r²SCAN gives GaIn2PSb2 (I-4m2) (-2% uniaxial deformation along [001]) (remark: without LO-TO splitting) a top zone-centre optical mode of 288 1/cm. LDA gives Si-III a cell volume per atom of 17.8 Å3/atom. When it is measured, the volume is 18.26 Å³/atom (diffraction). rev-vdW-DF2 gives MoVTe4 (P-6m2) (at the lattice parameters of TaMoTe4) a D(E) averaged from about 0.2 eV below to about 0.2 eV above EF of 0.277 states/eV per atom, a DOS spin polarization near EF of -31.89 % and a largest on-site spin moment of 0.905 μB. PBE predicts that NiCoHfSi6 (P3m1) (under 2.5 GPa) has a cell volume per atom of 14.5 Å3/atom. PBEsol gives Sn2Cd3Pt3 (Pm) a cell volume per atom of 19.2 Å3/atom. LDA gives monoclinic Sn5Cu6 (biaxially strained by -1.5% in the (001) plane) a cell volume per atom of 16.5 Å3/atom. In the lab, unstrained Sn5Cu6 (C2/c) shows a volume of 17.78 Å³/atom (diffraction). LDA gives Ga4Al3As7 (Cm) (-2.4% biaxial strain in the (100) plane) a cell length a of 13.39 Å, a unit cell dimension b of 3.894 Å, a cell length c of 11.65 Å, a ρ_calc of 4.852 g cm⁻³, a nearest-neighbor distance averaged over all atoms of 2.403 Å and a minimum first-shell coordination distance d_min of As of 2.398 Å. r²SCAN+D4 predicts that ordered InSe0.25S0.75 (P1) has a directionally averaged hole effective mass (harmonic mean) of 0.382 m₀.